DFT results

YBiO4 (space group I4_1/amd) was studied in PBEsol, where its calculated widest gap near the Fermi level equals 1.951 eV and its calculated gap between filled and empty levels equals 0.982 eV.

Within PBEsol, TiMoN2 (space group P-3m1) (remark: doubtful) is found to have a density of states within about 0.2 eV of the Fermi level of 0.266 states/eV per atom and a mean Fermi velocity of 3.508 10⁵ m/s.

Within SevenNet-l3i5+D3(BJ) (machine-learned potential), GeO2 (space group P6_422) is found to have a volume of 16.5 Å³ per atom. In experiments on GeO2 (P42/mnm), the volume is 9.23 Å³/atom (diffraction).

Pd4TeSe7 (space group R3) was studied in r2SCAN, where its volume equals 20.8 Å³ per atom.